DFT results

At the PBE+D3(BJ) level, SnTiS4 (P3m1) ((0001) plane strained biaxially by -1%) shows a volume of 20.3 Å³/atom.

At the optB88-vdW level, Zr3HfO8 (Pmmm) (P = 3 GPa) shows a volume of 11.0 Å³/atom.

At the DFT (r2SCAN) level, HfZrSrBaO6 (F-43m) shows a volume of 14.4 Å³/atom.

At the DFT (r2SCAN) level, CuAl2-type Ta2Ni (I4/mcm) shows a volume of 15.5 Å³/atom. In the lab, it shows a volume of 15.69 Å³/atom (diffraction).